Calculated properties

LDA run on CuGaCl2Br2 (No. 8) (remark: doubtful) finished: hole effective mass mh* harmonically averaged over directions = 1.920 m₀
PBEsol+D3(BJ) run on 3R-tungsten disulfide (No. 160), under biaxial strain of -2.25% in the (0001) plane, other dimensions fixed finished: hole effective mass mh* harmonically averaged over directions = 0.597 m₀, strain energy = 18.44 meV atom⁻¹, average in-plane stress (tensile positive) = -8.387 GPa; vs measured: WS2 (single layer, P63/mmc): hole mass 0.39 m_e (monolayer, film, 300 K, parabolic fit of ARPES bands)
PBE+rVV10L run on WMoSe2Te2 (No. 187), uniaxial strain ∥ [1-100]: +2.25% (remark: doubtful) finished: hole effective mass mh* harmonically averaged over directions = 0.794 m₀
PBE run on ilmenite sodium bismuthate (No. 148) (remark: doubtful) finished: hole effective mass mh* harmonically averaged over directions = 4.804 m₀
PBEsol run on GaAl6Sb7 (No. 119), under biaxial strain of +1% in the (001) plane, other dimensions fixed finished: hole effective mass mh* harmonically averaged over directions = 0.140 m₀, strain energy = 2.108 meV atom⁻¹, average in-plane stress (tensile positive) = 1.155 GPa
PBEsol run on Na2Pd3Se4 (No. 70) finished: hole effective mass mh* harmonically averaged over directions = 0.917 m₀
WC run on MgCdZn2Si2O8 (No. 5) (remark: doubtful) finished: hole effective mass mh* harmonically averaged over directions = 3.024 m₀
PBE run on BeZnS2 (R-3m) (remark: doubtful: the gap is so narrow that the bands may be inverted) finished: hole effective mass mh* harmonically averaged over directions = 0.469 m₀
optB88-vdW run on YSc2InN4 (R-3m), -2.4% uniaxial strain along [0001] finished: hole effective mass mh* harmonically averaged over directions = 0.574 m₀
GFN1-xTB (tight binding) run on rock-salt AgCl (Fm-3m) (remark: doubtful) finished: hole effective mass mh* harmonically averaged over directions = 0.945 m₀
PBEsol run on Ba2LaNbO6 (No. 12), -3% (100) biaxial strain (remark: doubtful) finished: hole effective mass mh* harmonically averaged over directions = 3.382 m₀
GLLB-SC run on ordered Ga0.5Al0.5Sb (No. 160) (remark: doubtful) finished: hole effective mass mh* harmonically averaged over directions = 0.109 m₀
PBEsol run on 15R-zinc sulfide, strained +2.25% in shear between [1-100] and [0001] finished: hole effective mass mh* harmonically averaged over directions = 0.415 m₀, strain energy = 0.901 meV atom⁻¹, shear stress τ = 0.666 GPa; vs measured: unstrained ZnS (phase not stated): hole mass 0.57 m_e (average weighted mass)
r²SCAN run on InGaO3 (P63/mmc), +1.6% biaxial strain in the (0001) plane finished: hole effective mass mh* harmonically averaged over directions = 1.547 m₀, strain energy = 5.631 meV atom⁻¹, average in-plane stress (tensile positive) = 4.742 GPa
optB88-vdW run on Li2SrSnS4 (No. 121), at 1 GPa finished: hole effective mass mh* harmonically averaged over directions = 0.825 m₀
GLLB-SC run on SnGeSi2O8 (No. 1) (remark: doubtful) finished: hole effective mass mh* harmonically averaged over directions = 3.265 m₀
WC run on ordered Ga0.75Al0.25P (No. 156), uniaxially strained by +2% along [0001], zero transverse strain finished: hole effective mass mh* harmonically averaged over directions = 0.269 m₀
PBE run on LaLuGa2O6 (No. 123) (remark: doubtful) finished: hole effective mass mh* harmonically averaged over directions = 1.661 m₀
LDA run on Hg11Ga4P4Cl16 (C2/m) (remark: doubtful) finished: hole effective mass mh* harmonically averaged over directions = 2.310 m₀
LDA run on Cd3Br4Cl2 (P-1) (remark: doubtful) finished: hole effective mass mh* harmonically averaged over directions = 1.028 m₀
LDA run on Ba2SnTiO6 (No. 38) (remark: doubtful) finished: hole effective mass mh* harmonically averaged over directions = 1.076 m₀
PBEsol run on Ge2SSe (P21/m), -2.4% uniaxial strain along [100] finished: hole effective mass mh* harmonically averaged over directions = 0.496 m₀
LDA run on IF3 (iodine trifluoride) (No. 36), strained +4.5% in shear between [001] and [010] finished: hole effective mass mh* harmonically averaged over directions = 1.419 m₀
r²SCAN run on In2Ga3AlAs6 (No. 1), -2.4% (001) biaxial strain finished: hole effective mass mh* harmonically averaged over directions = 0.156 m₀, strain energy = 14.82 meV atom⁻¹, average in-plane stress (tensile positive) = -4.090 GPa